Task: estimate the r²SCAN result for a (11$\bar{2}$0)-oriented surface of ordered Sn$_{0.25}$Si$_{0.75}$ (No. 156) (8.1-Å-thick slab passivated with hydrogen).
Answer: valence band maximum below the vacuum level 4.9 eV

Q: What does PET-OMat-S (machine-learned potential) give for the (001) surface of Ni3Sn2Bi2 (C2/m) (5.2 Å film)?
A: The specific surface energy is 0.5 J m⁻².

Q: What does GGA-PBE give for KAgAlF$_5$ (potassium silver aluminum fluoride) (No. 47)?
A: The m$_e$* is 0.65 mₑ.

Task: estimate the GGA-PBEsol result for the (110) surface of chalcopyrite CdGeAs2 (I-42d) (6.3 Å film).
Answer: nearest-neighbor distance averaged over all atoms 2.458 Å, geometric slab thickness excluding atomic radii 5.021 Å and shortest interatomic distance 2.345 Å

Q: What does PET-OMat-S (machine-learned potential) give for a (11$\bar{2}$0)-oriented surface of PtSTe (No. 156) (9.6 Å slab)?
A: The specific surface energy is 0.8 J m⁻².

Task: estimate the r²SCAN result for the neutral Sb vacancy (next to 1 Al and 3 Ga) in AlGa$_4$As$_2$Sb$_3$ (No. 160) (30 atoms per supercell).
Answer: DOS within ~0.4 eV of E$_F$ 0.134 states/eV per atom

Q: What does SevenNet-l3i5 (machine-learned potential) give for Hf$_2$Ti$_6$C$_5$ (hafnium titanium carbide) (No. 166)?
A: The C$_{44}$ is 73.08 GPa, the highest Gamma-point phonon wavenumber of the calculated cell is 731.0 cm^-1, the energy of mixing ΔE$_{mix}$ (reference states: Hf$_8$C$_5$ and Ti$_8$C$_5$, both in space group R$\bar{3}$m) is 28.65 meV atom⁻¹, the Poisson's ratio (Voigt–Reuss–Hill average) is 0.282, the v$_L$ (polycrystal) is 6.325 km/s and the v$_t$ (polycrystal) is 3.484 km/s.

Q: What does LDA give for ordered Mg$_{0.75}$Cd$_{0.25}$O (No. 221) (remark: doubtful: it includes the strain energy of another functional's geometry)?
A: The energy of mixing ΔE$_{mix}$ (reference states: MgO and CdO, both in space group Fm$\bar{3}$m) is 124.7 meV atom⁻¹.

Q: What does r²SCAN give for a 2D sheet of Sb$_2$Se$_2$Te (-1.5% in-plane biaxial strain) (remark: doubtful)?
A: The valence band maximum below the vacuum level is 5.5 eV.

Task: estimate the LDA result for a (010)-oriented surface of GeSi$_2$N$_4$ (No. 11) (5.9 Å slab).
Answer: nearest-neighbor distance averaged over all atoms 1.686 Å, geometric slab thickness excluding atomic radii 4.935 Å and shortest interatomic distance 1.608 Å

Task: estimate the SevenNet-0 (machine-learned potential) result for Rh3Co2Ru7 (P-62m).
Answer: formation energy 0.1 eV atom⁻¹

Task: estimate the GGA-PBE result for an atomically thin sheet of ReMo2VS8.
Answer: valence band maximum below the vacuum level 5.7 eV

Task: estimate the GGA-PBEsol result for a (100)-oriented surface of ZrSiS (zirconium silicon sulfide) (No. 129) (5.3 Å slab).
Answer: vacuum work function 4.4 eV

Task: estimate the SevenNet-l3i5 (machine-learned potential) result for a (0001)-oriented surface of hexagonal diamond tin (No. 194) (7.6-Å-thick slab passivated with hydrogen).
Answer: E$_{surf}$ with the bulk solid and H$_2$ molecules as reference states 0.653 J m⁻²

Task: estimate the LDA result for the (110) surface of chalcopyrite MgSiN2 (I-42d) (6.5 Å film).
Answer: CBM depth below vacuum 3.0 eV

Task: estimate the SCAN result for a 2D sheet of 1T-platinum diselenide (1-layer-thick film).
Answer: valence band maximum below the vacuum level 5.9 eV

Task: estimate the GGA-PBEsol result for In$_2$GaAlO$_6$ (indium gallium aluminum oxide) (No. 146).
Answer: mean atomic volume 11 A^3/atom

Q: What does PBE+D3(BJ) give for Nb on the Mo site in MoWS$_2$Se$_2$ (No. 187) (1 of 4 replaced)?
A: The theoretical max. energy gap near E$_F$ is 0.614 eV and the theoretical energy gap between occupied and unoccupied states is 0.000 eV.
Experiment gives MoWS2Se2 (alloy, P63/mmc) an optical gap of 1.74 eV (nanostructure, UV-Vis absorbance).

Task: estimate the vdW-DF-cx result for a (010)-oriented surface of NiCu$_2$ intermetallic (No. 71) (14.1 Å slab).
Answer: vacuum work function 4.6 eV

Task: estimate the r²SCAN result for a (100)-oriented surface of MoP$_2$ (molybdenum diphosphide) (No. 12) (7.4 Å slab) (remark: doubtful: it includes the strain energy of another functional's geometry).
Answer: specific surface energy 1.6 J m⁻²

Task: estimate the rev-vdW-DF2 result for β-TiCl3 (P63/mcm) (remark: doubtful).
Answer: DOS within ~0.4 eV of E$_F$ 0.491 states/eV per atom

Q: What does r²SCAN give for a (0001)-oriented surface of InCu$_3$O$_2$ (indium copper oxide) (No. 166) (6.5 Å slab)?
A: The valence band maximum below the vacuum level is 4.8 eV.

Q: What does GGA-PBE give for a neutral S interstitial in Zn4SSe2Te (P3m1) (32-atom cell, from the pure elements)?
A: The energy of formation is 1.4 eV.

Task: estimate the MACE-MPA-0 (machine-learned potential) result for the (001) surface of B20 RuGe (P213) (7.2 Å film).
Answer: specific surface energy 1.6 J m⁻²

Q: What does GGA-PBEsol give for the neutral O vacancy (site 1 of 9) in Ba$_2$SrTi$_3$O$_9$ (barium strontium titanium oxide) (No. 6) (30 atoms per supercell) (remark: doubtful)?
A: The net μ$_{spin}$ per cell is 0.000 μB.

Task: estimate the PBE+D3(BJ) result for a neutral vanadium vacancy (Vac_{V}) in WVS3Se (P3m1) (24-atom cell, from the pure elements).
Answer: energy of formation 5.4 eV

Task: estimate the GGA-PBEsol result for a (101)-oriented surface of Th$_3$Si$_2$ (thorium silicide) (No. 127) (3.6 Å slab).
Answer: specific surface energy 1.8 J m⁻²

Q: What does HSE06@PBE give for tetragonal barium peroxide (No. 139)?
A: The theoretical direct band gap is 3.895 eV.

Task: estimate the CHGNet 0.3.0 (machine-learned potential) result for the (010) surface of SnSiO4 (Cmmm) (15.9 Å film).
Answer: specific surface energy 1.0 J m⁻²

Task: estimate the PBE+D2 result for Si$_2$GeC (No. 115).
Answer: DOS within ~0.4 eV of E$_F$ 0.168 states/eV per atom

Q: What does r²SCAN give for a (110)-oriented surface of Cr$_2$In intermetallic (No. 139) (6.4 Å slab)?
A: The vacuum work function is 4.6 eV.

Q: What does PBE0@PBE give for a 2D sheet of BN (boron nitride) (No. 187) (number of layers: 2) (remark: doubtful)?
A: The CBM depth below vacuum is 0.7 eV.
Experimentally, BN (cubic, F-43m) has an electron affinity of -0.3 eV.